Calculated properties

Formula, Space group, Case, Theory, Result, expt.
trigonal Al2GaP3, P3m1, -, PET-OMAD-S (machine-learned potential), Hill-averaged shear modulus GH 43.17 GPa; Young's modulus (Voigt–Reuss–Hill average) 110.0 GPa; elastic stiffness coefficient c11 147.9 GPa; elastic stiffness coefficient c12 52.92 GPa; elastic stiffness coefficient c13 43.44 GPa; elastic stiffness coefficient c33 156.8 GPa, -
tetragonal HfNi2Sn2Ti, P-4m2, -, DFT (PBEsol), Hill-averaged shear modulus GH 78.30 GPa; Young's modulus (Voigt–Reuss–Hill average) 197.7 GPa; maximum zone-centre phonon frequency ω_max of the modelled cell 254.1 cm⁻¹; ΔH_mix relative to HfNiSn (F-43m) and TiNiSn (F-43m) 10.76 meV atom⁻¹; VRH Poisson's ratio 0.262; polycrystalline longitudinal sound velocity 5.159 km s⁻¹, -
MgZnO2, P3m1, -1% biaxial strain in the (0001) plane, DFT (PBEsol), Hill-averaged shear modulus GH 42.12 GPa; Young's modulus (Voigt–Reuss–Hill average) 114.7 GPa; elastic stiffness coefficient c11 202.3 GPa; elastic stiffness coefficient c12 118.8 GPa; elastic stiffness coefficient c13 102.9 GPa, -
trigonal C2Cs2Pt, P-3m1, -, DFT (PBEsol), Hill-averaged shear modulus GH 15.95 GPa; Young's modulus (Voigt–Reuss–Hill average) 42.00 GPa; elastic stiffness coefficient c11 36.26 GPa; elastic stiffness coefficient c12 19.43 GPa; elastic stiffness coefficient c13 10.39 GPa, -
L12 LaTl3, Pm-3m, -, PET-OMAD-S (machine-learned potential), Hill-averaged shear modulus GH 18.95 GPa; Young's modulus (Voigt–Reuss–Hill average) 50.19 GPa; elastic stiffness coefficient c11 66.74 GPa; elastic stiffness coefficient c12 37.97 GPa; elastic stiffness coefficient c44 22.80 GPa; VRH Poisson's ratio 0.324, -
AuCu3-type Pd3Sc, -, -, PET-OMAD-S (machine-learned potential), Hill-averaged shear modulus GH 62.13 GPa; Young's modulus (Voigt–Reuss–Hill average) 163.3 GPa; elastic stiffness coefficient c11 200.9 GPa; elastic stiffness coefficient c12 119.7 GPa; elastic stiffness coefficient c44 82.62 GPa; VRH Poisson's ratio 0.315, -
wurtzite zinc sulphide, -, initially wurtzite, DFT (PBEsol), Hill-averaged shear modulus GH 33.78 GPa; Young's modulus (Voigt–Reuss–Hill average) 88.66 GPa; energy relative to zinc blende 2.74 meV atom⁻¹; VRH Poisson's ratio 0.312; polycrystalline longitudinal sound velocity 5.426 km s⁻¹, "shear modulus 33.3 GPa (single crystal), Young's modulus 87.3 GPa (single crystal), Poisson's ratio 0.31 (single crystal); ZnS (β, F-43m): longitudinal speed of sound 5.51 km/s"
β-mercuric sulfide, F-43m, -, DFT (PBEsol), Hill-averaged shear modulus GH 15.45 GPa; Young's modulus (Voigt–Reuss–Hill average) 42.71 GPa; elastic stiffness coefficient c11 71.00 GPa; elastic stiffness coefficient c12 55.06 GPa; elastic stiffness coefficient c44 24.01 GPa; maximum zone-centre phonon frequency ω_max of the modelled cell 270.5 cm⁻¹, "C11 81.3 GPa (cubic), C12 62.2 GPa (cubic), C44 26.4 GPa (β, 300 K)"
rock-salt lead(II) selenide, -, under 6 GPa, DFT (PBE), Hill-averaged shear modulus GH 32.69 GPa; Young's modulus (Voigt–Reuss–Hill average) 85.13 GPa; elastic stiffness coefficient c11 181.7 GPa; elastic stiffness coefficient c12 16.80 GPa; elastic stiffness coefficient c44 15.57 GPa; VRH Poisson's ratio 0.302, "PbSe (Fm-3m) at ambient pressure: shear modulus 25.3 GPa (300 K, from measured sound speeds, ultrasonic pulse-echo), C11 123.7 GPa (300 K), Poisson's ratio 0.27 (polycrystal, PECS sintered); PbSe (clausthalite, Fm-3m) at ambient pressure: Young's modulus 66.9 GPa; PbSe (rock salt, Fm-3m) at ambient pressure: C12 19.7 GPa (77.4 K), C44 16.42 GPa (195.8 K)"
rhombohedral barium hexafluorogermanate, R-3m, -, PET-OMAD-S (machine-learned potential), Hill-averaged shear modulus GH 24.96 GPa; Young's modulus (Voigt–Reuss–Hill average) 64.92 GPa; elastic stiffness coefficient c11 90.98 GPa; elastic stiffness coefficient c12 38.28 GPa; elastic stiffness coefficient c13 27.92 GPa; elastic stiffness coefficient c33 119.0 GPa, -
cubic CdS4Zn3, P-43m, -, DFT (PBEsol), Hill-averaged shear modulus GH 28.41 GPa; Young's modulus (Voigt–Reuss–Hill average) 75.66 GPa; maximum zone-centre phonon frequency ω_max of the modelled cell 320.4 cm⁻¹; ΔH_mix relative to ZnS (F-43m) and CdS (F-43m) 15.13 meV atom⁻¹; VRH Poisson's ratio 0.331; polycrystalline longitudinal sound velocity 5.043 km s⁻¹, -
TaNbN2, P-6m2, -, r2SCAN meta-GGA, Hill-averaged shear modulus GH 245.0 GPa; Young's modulus (Voigt–Reuss–Hill average) 594.8 GPa; elastic stiffness coefficient c11 645.0 GPa; elastic stiffness coefficient c12 209.1 GPa; elastic stiffness coefficient c13 144.8 GPa; elastic stiffness coefficient c33 839.3 GPa, -